Experimentally, AgKSe (P4/nmm) has a volume of 25.84 Å³/atom (diffraction).
Task: estimate the HSE12s result for AgKSe (Cmcm, No. 63).
Answer: volume 30.4 Å³/atom

Q: What does r2SCAN give for stannite InZn2CuS4 (I-42m, No. 121)?
A: The volume is 20.4 Å³/atom.

Experiment gives unstrained Cu3N (Pm-3m) a volume of 13.87 Å³/atom (diffraction).
Q: What does HISS give for Cu3N (Pm-3m, No. 221) (+1.5% biaxial strain in the (001) plane)?
A: The volume is 14.1 Å³/atom.

Q: What does r2SCAN give for Mn3PdPt2Ni6 (C2/m)?
A: The volume is 12.5 Å³/atom.

Experiment gives InN (P63mc) a volume of 15.39 Å³/atom (diffraction).
Q: What does HSE12+SOC give for rock-salt InN (Fm-3m, No. 225)?
A: The volume is 12.4 Å³/atom.

Task: estimate the GFN1-xTB (tight binding) result for InB4P3As2 (Imm2).
Answer: volume 14.6 Å³/atom

Task: estimate the PBEsol result for Mo2TaN3 (R32, No. 155).
Answer: volume 10.2 Å³/atom

Q: What does MACE-MPA-0+D3(BJ) (machine-learned potential) give for AlCuTe2 (Pm, No. 6) (at 0.5 GPa)?
A: The volume is 24.5 Å³/atom.

Q: What does LDA give for VP4 (C2/c) (-1.6% biaxial strain in the (100) plane)?
A: The volume is 14.8 Å³/atom.

Q: What does MACE-MPA-0 (machine-learned potential) give for MgZn5 (P-6m2)?
A: The volume is 16.3 Å³/atom.

Task: estimate the OFR2 result for Ni3Ba (R-3m, No. 166) (+1% uniaxial strain along [0001]).
Answer: volume 18.9 Å³/atom

Task: estimate the LDA result for VTiZrO (Immm, No. 71).
Answer: volume 13.3 Å³/atom